DFT results

FeSi-type RuSi in P213 (-3% (111) biaxial strain) was studied in HSE06 (remark: doubtful), where its calculated band gap equals 0.53 eV. When unstrained RuSi (P213) is measured, the band gap is 0.31 eV (activated resistivity).
Within r²SCAN, PbK2STe in P21/m (under +3.6% shear between [100] and [010]) is found to have a static permittivity of 9.3.
Within r2SCAN+SOC, PtTe2 in P-3m1 (ε_[11-20] = +0.5%, uniaxial) is found to have a density of states within about 0.2 eV of the Fermi level of 0.390 states/eV per atom, a mean Fermi velocity of 4.854 10⁵ m/s, an energy relative to the unstrained cell of 0.231 meV/atom and a uniaxial stress, positive in tension of 0.523 GPa.
zinc-blende CdSe in F-43m (+2% biaxial strain in the (110) plane, other dimensions held) was studied in HSE06, where its calculated smallest direct gap equals 1.349 eV, its energy relative to the unstrained cell equals 7.477 meV/atom and its mean in-plane stress, positive in tension equals 2.124 GPa. When unstrained CdSe (zincblende, F-43m) is measured, the band gap is 1.7 eV (300 K).
Within HSE06, PtKO6I in P312 (+0.75% (11-20) biaxial strain) is found to have a calculated band gap of 3.86 eV.
Within LDA, Sr2AsCl in R-3m (+2% (0001) biaxial strain) (remark: doubtful) is found to have a mean electronic relative permittivity of 6.462 and a long-wavelength refractive index (mean over directions) of 2.542.
Within LDA, ordered Cd0.5Zn0.5S in Pmn21 is found to have an energy of formation of -0.79 eV per atom.
S in P3221 was studied in HSE06+D3, where its calculated smallest direct gap equals 3.632 eV.
CuZrHf2N in P4/mmm was studied in PET-OMat-S (machine-learned potential), where its elastic constant C44 equals 65.10 GPa, its Poisson's ratio (Hill average) equals 0.280, its longitudinal speed of sound in a polycrystal equals 5.088 km/s, its transverse speed of sound in a polycrystal equals 2.814 km/s and its elastic Debye temperature equals 364.2 K.
PbTa3 in P4/mmm was studied in PET-OMAD-S (machine-learned potential) (remark: without LO-TO splitting), where its top optical phonon equals 179 cm⁻¹.
HgBaSe2 in Amm2 (ε_[100] = +2%, uniaxial) was studied in LDA, where its calculated band gap equals 1.10 eV. As measured, unstrained HgBaSe2 (Pmc21) has a band gap of 1.56 eV (optical diffuse reflectance spectroscopy).
Within r²SCAN, PNO in I212121 (remark: doubtful: two programs disagree under PBEsol) is found to have a mean lattice thermal conductivity at 300 K of 59.73 W/(m K) and a mean lattice thermal conductivity at 300 K with a single isotope of each element of 59.80 W/(m K).
Within GGA-PBEsol, TaLaSr2Se6 in R-3 (at the lattice parameters of Ba2LaTaSe6) is found to have a lowest optical phonon at the zone centre (negative if imaginary) of 22.96 cm⁻¹.
CaGeAs2O8 in C2/m was studied in QSGW, where its calculated band gap equals 6.92 eV.
IrRuZrSc in F-43m was studied in WC (remark: doubtful), where its mean Fermi velocity equals 3.550 10⁵ m/s.
CuNb5 in P4/mmm was studied in r²SCAN, where its resistivity at 300 K equals 27.8 μΩ cm.
Within HSE06+BSE, LaBa2SbO6 in Fm-3m (remark: doubtful) is found to have a binding energy of the lowest direct exciton of 0.811 eV and a refractive index at 589 nm with excitons of 2.071.
Within OFR2, Al2Ag2La in I4/mmm (P = 6 GPa) is found to have a density of states within about 0.2 eV of the Fermi level of 0.607 states/eV per atom.
Within LDA, B20 CrSi is found to have an energy of formation of -0.33 eV per atom. As measured, CrSi (P213) has a formation enthalpy of -53.3 kJ/mol, or -0.276 eV/atom (298 K, Knudsen effusion mass spectrometry).
Pb3SrNb2O9 in P-3m1 was studied in AM05, where its volume equals 15.8 Å³ per atom.
Within WC, Ti2TaSi2 in P4/mbm is found to have a density of states within about 0.2 eV of the Fermi level of 0.451 states/eV per atom.
Sn2PtCdO6 in Cmmm (P = 6 GPa) was studied in PET-OMat-S (machine-learned potential) (remark: without LO-TO splitting), where its top optical phonon equals 714 cm⁻¹.
Within r²SCAN, cubic inverse perovskite Ca3GeO is found to have a volume of 20.8 Å³ per atom. Measurements on it find a volume of 21.14 Å³/atom (diffraction).
Zr4GeSi in I422 was studied in WC, where its density of states within about 0.4 eV of the Fermi level equals 0.608 states/eV per atom.
Within GGA-PBEsol, SrCaNb2N2O4 in I4mm is found to have a highest zone-centre vibration of the computed cell of 924.8 cm⁻¹.
Within SCAN+rVV10, Pb2CdSnS4 in Pmm2 is found to have a calculated band gap of 0.00 eV.
ordered In0.75Ga0.25SbSe in Cm was studied in rVV10, where its volume equals 33.4 Å³ per atom.
AlTa3 in Cmcm was studied in r²SCAN, where its density of states within about 0.2 eV of the Fermi level equals 0.443 states/eV per atom.
AlAgS2 in P-4m2 was studied in r²SCAN (remark: without LO-TO splitting), where its top optical phonon equals 469 cm⁻¹.
AlCuSeTe in I212121 was studied in HSEsol+SOC, where its calculated band gap equals 1.65 eV.
CuBeP in F-43m was studied in AM05, where its mean electron mass equals 0.43 electron masses.
Within r²SCAN, ZrHf2N in Cmmm (ε_[010] = -1.2%, uniaxial) is found to have a lattice constant a of 4.883 Å, a lattice constant b of 8.971 Å, a lattice constant c of 3.203 Å, a density of 10.94 g/cm³, a mean distance to the nearest neighbour of 2.235 Å and a shortest distance from N to its first shell of neighbours of 2.167 Å.